Computed values

DFT-r2SCAN gives trigonal Ca2(CN2)F2 in P-3m1 (600 K) a κ_L of 3.3 W m-1 K-1, an isotope-pure lattice thermal conductivity (LTC) of 3.3 W m-1 K-1, a lattice thermal conductivity κ_L for 100 nm grains of 3.0 W m-1 K-1, a phonon thermal diffusivity of 1.3 mm²/s, a volumetric specific heat at constant volume of 2.61 MJ/(m³ K) and an anharmonic linewidth/frequency (heat-capacity-weighted, %) of 4.9.

In experiments on LiGaO2 (Pna21), the thermal conductivity is 17 W/(m K) (single crystal, 295 K, 3-omega). DFT-r2SCAN gives alpha-LiGaO2 (300 K) a κ_L of 11 W m-1 K-1, an isotope-pure lattice thermal conductivity (LTC) of 11 W m-1 K-1, a lattice thermal conductivity κ_L for 100 nm grains of 8.1 W m-1 K-1, a phonon thermal diffusivity of 3.0 mm²/s, a volumetric specific heat at constant volume of 3.59 MJ/(m³ K) and an anharmonic linewidth/frequency (heat-capacity-weighted, %) of 3.5.

DFT-r2SCAN gives SrNb2O4 in Pbcm (at 300 K) a κ_lat (a axis) of 29 W m-1 K-1, a lattice thermal conductivity κ_l in the b direction of 8.8 W m-1 K-1 and a lattice part of the thermal conductivity along c of 25 W m-1 K-1.

DFT-r2SCAN predicts that tetragonal Mg2SnGeP4 in I-4 (300 K) has a κ_lat (a axis) of 18 W m-1 K-1, a lattice thermal conductivity κ_l in the b direction of 18 W m-1 K-1 and a lattice part of the thermal conductivity along c of 19 W m-1 K-1.